DFT results

At the DFT-HSE06 level, rhombohedral strontium silicofluoride (SrSiF$_{6}$) [R$\bar{3}$] (cell parameters taken from SrGeF$_{6}$) (remark: doubtful) shows a conduction-band effective mass of 0.62 m_0.
According to PET-OMat-S (machine-learned potential), trigonal Ba$_{5}$V$_{5}$O$_{14}$ [P$\bar{3}$m1] (under 8 GPa) has an atomic volume of 14.1 Å3/atom.
According to PET-OMat-S (machine-learned potential), Ni2Cu4Al9 [P-3m1] has an elastic tensor component C$_{44}$ of 59.35 GPa, an isotropic Poisson ratio (VRH) of 0.260, an aggregate compressional wave velocity V$_{P}$ of 6.532 km s⁻¹, a v$_{t}$ (polycrystal) of 3.720 km s⁻¹ and a Debye temperature from elastic constants of 505.4 K.
According to PBEsol+U, V2MoO8 [Cmm2] (+1.5% uniaxial strain along [100], other dimensions held) has a conduction-band effective mass of 0.93 m_0.
According to DFT-HSE06, monoclinic KAgGe$_{2}$H$_{6}$ [Pm] has a mass density of 2.628 g/cm3, an average distance from each atom to its closest neighbor of 1.749 Å, a unit-cell parameter a of 5.178 Å, a unit-cell parameter b of 5.599 Å, a unit cell dimension c of 6.954 Å and a conventional unit-cell parameter β of 110.8 deg.
According to r2SCAN-L, rhombohedral LiAg$_{2}$BiCl$_{6}$ [R3] has a conduction-band effective mass of 0.95 m_0.
According to DFT-HSE06, rhombohedral SrB$_{2}$PbO$_{6}$ [R$\bar{3}$] has a calculated lowest direct bandgap of 4.247 eV.
At the DFT-HSE06 level, cubic ScPb$_{2}$TaO$_{6}$ [Fm$\bar{3}$m] (under 6 GPa) shows a unit-cell parameter a of 8.043 Å, a mass density of 9.398 g/cm3, an average distance from each atom to its closest neighbor of 2.150 Å and a minimum nearest-neighbour distance for Pb of 2.844 Å. As measured, ScPb2TaO6 (Fm-3m) at ambient pressure has a = 8.136 Å (powder X-ray diffraction).
According to DFT-r2SCAN, anti-Ruddlesden–Popper Ca4As2O [I4/mmm] (-1.5% biaxial strain in the (100) plane) has an atomic volume of 22.2 Å3/atom.
At the WC level, tetragonal SrCaPd$_{8}$Sn$_{4}$ [I422] (remark: doubtful: it includes the strain energy of another functional's geometry) shows an E$_{f}$ of -0.68 eV per atom.
At the DFT (LDA) level, Ag2Li2TiS4 [I-42m] shows an atomic volume of 19.4 Å3/atom.
At the DFT-r2SCAN level, tetragonal Mg$_{2}$TiVIr$_{2}$Zn$_{2}$ [P$\bar{4}$m2] shows an E$_{f}$ of -0.40 eV per atom.
At the BLYP level, orthorhombic WMoPt$_{2}$ [Cmmm] shows a density of states N(E) averaged over approximately E$_{F}$ ± 0.2 eV of 0.911 states/eV per atom and a ⟨v$_{F}$⟩ of 3.692 10⁵ m/s.
At the DFT-PBEsol level, monoclinic Ga$_{4}$SbAs$_{3}$ [Cm] (ε_[001] = +1.5%, uniaxial) shows an atomic volume of 24.3 Å3/atom.
At the TASK level, monoclinic Ca$_{2}$MnS$_{3}$ [C2/m] (under 6 GPa) shows a total magnetic moment per atom of 0.00 μ_B/atom.
According to PET-OMat-S (machine-learned potential), NaBaCoH6 [F-43m] (+1.12% shear strain between [110] and [001]) has an energy relative to the unstrained structure of 0.031 meV/atom and a shear stress component of 0.101 GPa.
At the DFT (LDA) level, tetragonal CoPt$_{5}$Si$_{3}$ [I$\bar{4}$m2] shows a density of states N(E) averaged over approximately E$_{F}$ ± 0.2 eV of 0.238 states/eV per atom.
At the rVV10 level, monoclinic C$_{8}$H$_{6}$Se$_{2}$ [P2$_{1}$/c] (under 3 GPa) shows a calculated lowest direct bandgap of 2.205 eV.
At the DFT-HSE06 level, Ti8Fe6IrPt [I4/mmm] (-3% biaxial strain in the (110) plane, other dimensions held) shows a calculated bandgap of 0.00 eV.
At the DFT-PBEsol level, cubic MgMnRh$_{2}$ [Fm$\bar{3}$m] (cell parameters taken from MgTaRh$_{2}$) shows a total magnetic moment per atom of 0.94 μ_B/atom.
According to DFT-r2SCAN, monoclinic CoRuNi$_{16}$ [C2/m] has a calculated bandgap of 0.00 eV.
According to DFT-HSE06, monoclinic In$_{2}$AlGa$_{5}$P$_{6}$As$_{2}$ [Pm] has a calculated lowest direct bandgap of 1.721 eV.
At the DFT (LDA) level, Ni2Au4Cu3Sn3 [P3m1] (remark: doubtful: it includes the strain energy of another functional's geometry) shows an E$_{f}$ of 0.02 eV per atom.
According to TPSS, tetragonal Au$_{3}$In$_{4}$Sn [P4mm] (remark: doubtful) has a density of states N(E) averaged over approximately E$_{F}$ ± 0.2 eV of 0.382 states/eV per atom.